Simulation summary

## brannerite-type O<sub>6</sub>V<sub>2</sub>Zn
r²SCANh results
calculated least direct gap: 3.64 eV
density: 4.34 g/cm³
energy above competing phases: 6 meV/atom
observed: smallest direct gap = 2.6 eV (powder, diffuse reflectance); O6V2Zn (C2): density = 4350 kg/m³

## HgInGaTe4 [P212121]
HSE06 hybrid DFT results
calculated least direct gap: 1.23 eV

## Ag<sub>2</sub>S<sub>2</sub>SnTe [Imm2, no. 44]
HSE06 hybrid DFT results
calculated least direct gap: 0.94 eV

## Cs2PbF6 [P-3m1]
r²SCAN0 results
calculated least direct gap: 7.28 eV
density: 5.51 g/cm³
energy above competing phases: -66 meV/atom

## I<sub>3</sub>Lu [R-3c, no. 167]
HSE06 hybrid DFT results
calculated least direct gap: 3.80 eV
observed: I3Lu (R-3): band gap = 4.2 eV

## Cl<sub>6</sub>GeTl<sub>2</sub> [Fm-3m, no. 225]
HSE06 hybrid DFT results
calculated least direct gap: 3.14 eV
calculated band gap with spin-orbit coupling: 2.72 eV

## Ba<sub>3</sub>O<sub>6</sub>SnZr [R-3c, no. 167]
HSE06 hybrid DFT results
calculated least direct gap: 2.22 eV
calculated band gap with spin-orbit coupling: 2.18 eV

## KVO3 [Pbcm]
HSE06 hybrid DFT results
calculated least direct gap: 4.62 eV
observed: band gap = 3.1 eV (powder, 295 K, diffuse reflectance)

## inverse spinel In<sub>2</sub>MgO<sub>4</sub> [Imma, no. 74]
HSE06 hybrid DFT results
calculated least direct gap: 2.97 eV

## KO<sub>9</sub>Sr<sub>2</sub>Ta<sub>3</sub> [P6<sub>3</sub>/mmc, no. 194]
r2SCAN meta-GGA results
calculated least direct gap: 0.40 eV

## BiCsGe [Pnma, no. 62]
HSE06 hybrid DFT results
calculated least direct gap: 1.96 eV
calculated band gap with spin-orbit coupling: 1.83 eV

## TlGaO2 [Ima2]
HSE06 hybrid DFT results
calculated least direct gap: 3.27 eV
calculated band gap with spin-orbit coupling: 2.91 eV